## HfZrS<sub>2</sub>Se<sub>2</sub> in Cm, #8
rev-vdW-DF2 results
calculated electronic band gap: 0.65 eV

## Au<sub>3</sub>Ag(0001) in P6<sub>3</sub>/mmc, #194, 9.6 Å slab
MS0 results
calculated electronic band gap: 0.00 eV

## ZrIrP(100) in Pnma, #62, 9.7 Å slab
r2SCAN+SOC results
calculated electronic band gap: 0.00 eV

## Ti<sub>4</sub>MoNi in P4/mmm, #123
DFT (PBEsol) results
calculated electronic band gap: 0.00 eV

## YPdAuIn in F-43m, #216
hybrid DFT (HSE06) results
calculated electronic band gap: 0.00 eV

## LaCuO<sub>3</sub>(001) in P2<sub>1</sub>/c, #14, 12.5 Å slab
DFT (PBEsol) results
calculated electronic band gap: 0.90 eV

## LuCu<sub>2</sub>Si<sub>2</sub>(100) in I4/mmm, #139, 5.8 Å slab
hybrid DFT (HSE06) results
calculated electronic band gap: 0.00 eV
experiment: bulk LuCu2Si2 (I4/mmm): band gap 0 eV (a metal, no gap)

## V<sub>7</sub>Co<sub>6</sub>, (10-11) film, ~8 Å thick, outermost Co replaced by Fe
DFT (PBEsol) results
calculated electronic band gap: 0.00 eV

## InGaSe<sub>2</sub> in P-1, #2
HSE12s results
calculated electronic band gap: 0.41 eV

## TiVO4 in Pmc21, (110) surface, 10.4 Å film
hybrid DFT (HSE06) results
calculated electronic band gap: 2.30 eV

## Na<sub>3</sub>Bi(10-10) in P-3c1, #165, 13.5 Å slab
DFT-LDA results
calculated electronic band gap: 0.00 eV
experiment: Na3Bi (6-layer polytype, P63/mmc): band gap 0.07 eV (film, 4 layers, 4.5 K, scanning tunnelling spectroscopy)

## Be2Nd2SiO7 in P-421m, (100) surface, 3.7 Å film
HISS results
calculated electronic band gap: 5.68 eV

## TaNbPd in P4/nmm, #129
HSEsol+SOC results
calculated electronic band gap: 0.00 eV

## Ba<sub>2</sub>Pt<sub>3</sub>Zn<sub>6</sub>(10-10) in P-62m, #189, 13.5 Å slab
hybrid DFT (HSE06) results
calculated electronic band gap: 0.00 eV

## Ru<sub>2</sub>AlSi(110) in P4/mmm, #123, 6.2 Å slab
DFT (PBEsol) results
calculated electronic band gap: 0.00 eV

## HgTlCl(100) in P4/nmm, #129, 6.5 Å slab
TASK results
calculated electronic band gap: 3.56 eV

## V<sub>2</sub>Mo<sub>3</sub>Cr<sub>4</sub>(10-10) in P-3m1, #164, 10.9 Å slab
HSEsol results
calculated electronic band gap: 0.00 eV

## B<sub>2</sub>S<sub>2</sub>O<sub>9</sub> in C2, #5, sheet, thickness of 3 layers
HSE06+D3 results
calculated electronic band gap: 9.37 eV

## CuInS2 in R3m, (11-20) surface, 3.9 Å film
hybrid DFT (HSE06) results
calculated electronic band gap: 2.50 eV
experiment: bulk CuInS2 (chalcopyrite, I-42d): band gap 1.5 eV (298 K)

## Y<sub>2</sub>ScAu(010) in Imm2, #44, 5.1 Å slab
DFT (PBEsol) results
calculated electronic band gap: 0.00 eV

## Ca<sub>3</sub>PdZn<sub>8</sub>(100) in C2/m, #12, 4.4 Å slab
hybrid DFT (HSE06) results
calculated electronic band gap: 0.00 eV

## SnHgS<sub>2</sub> in P-3m1, #164
DFT (PBEsol) results
remark: doubtful: the gap is so narrow that the bands may be crossed or inverted
calculated electronic band gap: 0.10 eV

## BaAgSi(11-20) in P6<sub>3</sub>/mmc, #194, 6.6 Å slab
DFT (PBEsol) results
calculated electronic band gap: 0.00 eV

## Ag<sub>6</sub>BiAsO<sub>8</sub> in R3, #146
HSEsol results
calculated electronic band gap: 0.00 eV